First-principles data

SCAN gives indium trifluoride (R-3c) a mean atomic volume of 14 Å^3/atom. When InF3 (R-3c) is measured, the volume is 15.19 Å³/atom (diffraction).